HSE06 predicts that Ba₂GeAs₂ [P2₁/c, No. 14] has a theoretical minimum vertical gap between the valence and conduction bands of 1.17 eV and a theoretical band gap with SOC of 0.91 eV.
HSE06 gives Sr2AuRhO6 [C2/m] a theoretical minimum vertical gap between the valence and conduction bands of 1.74 eV.
HSE06 predicts that SnGeSe₃ [P2₁/c, No. 14] has a theoretical minimum vertical gap between the valence and conduction bands of 1.72 eV, a theoretical band gap with SOC of 1.45 eV and a theoretical smallest direct gap including spin–orbit coupling (SOC) of 1.71 eV.
HSE06 gives PtAgO₂ [P2/m, No. 10] a theoretical minimum vertical gap between the valence and conduction bands of 1.93 eV, a theoretical band gap with SOC of 1.65 eV and a theoretical smallest direct gap including spin–orbit coupling (SOC) of 1.88 eV.
HSE06 gives LaPS4 [P21/m] a theoretical minimum vertical gap between the valence and conduction bands of 3.13 eV and a theoretical band gap with SOC of 3.09 eV.
HSE06 predicts that TbAg(C₂O₄)(SO₄)·H₂O [C2/m, No. 12] (remark: 4f levels left out) has a theoretical minimum vertical gap between the valence and conduction bands of 4.67 eV.
HSE06 predicts that ReCrSrO₆ [P312, No. 149] has a theoretical minimum vertical gap between the valence and conduction bands of 2.52 eV and a theoretical band gap with SOC of 2.43 eV.
HSE06 predicts that Eu₂SAt₂ [R3̄m, No. 166] has a theoretical minimum vertical gap between the valence and conduction bands of 1.75 eV.
r2SCAN+U gives UInHgBr₆ [P3̄1c, No. 163] a theoretical minimum vertical gap between the valence and conduction bands of 0.77 eV and a theoretical band gap with SOC of 0.69 eV.
HSE06 predicts that SrPdIrO6 [P-31c] has a theoretical minimum vertical gap between the valence and conduction bands of 2.01 eV.
HSE06 predicts that BiCl₃ [P3̄1m, No. 162] has a theoretical minimum vertical gap between the valence and conduction bands of 3.93 eV, a theoretical band gap with SOC of 3.00 eV and a theoretical smallest direct gap including spin–orbit coupling (SOC) of 3.00 eV.
GW (G0W0 from r2SCAN) gives WSeS [P3̄m1, No. 164] a theoretical minimum vertical gap between the valence and conduction bands of 1.29 eV, a quasi-particle pole strength at the valence band top of 0.76, a CBM quasiparticle weight Z of 0.76, a theoretical band gap with SOC of 1.08 eV and a theoretical smallest direct gap including spin–orbit coupling (SOC) of 1.08 eV. As measured, WSeS (P3m1) has an optical gap of 1.89 eV (film, 1 layer, 4 K, reflectance contrast and photoluminescence). As measured, WSeS (alloy, P63/mmc) has an optical gap of 1.77 eV (1 layer, micro-photoluminescence peak).
HSE06 gives Li2CaPuS4 [I-4m2] a theoretical minimum vertical gap between the valence and conduction bands of 1.69 eV.
HSE06 gives ScSbO₄ [C2/c, No. 15] a theoretical minimum vertical gap between the valence and conduction bands of 4.43 eV, a theoretical band gap with SOC of 4.35 eV and a theoretical smallest direct gap including spin–orbit coupling (SOC) of 4.43 eV.
HSE06 predicts that Ca10(AsO4)6(CO3) [P1] has a theoretical minimum vertical gap between the valence and conduction bands of 5.67 eV and a theoretical band gap with SOC of 5.67 eV.
HSE06 gives GeSe [I4/m, No. 87] a theoretical minimum vertical gap between the valence and conduction bands of 1.73 eV and a theoretical band gap with SOC of 1.51 eV. Experimentally, GeSe (Pnma) has a band gap of 1.13 eV (single crystal, room-temperature absorption). Experimentally, GeSe (orthorhombic layered, Pnma) has a smallest direct gap of 1.21 eV (300 K, photoreflectance).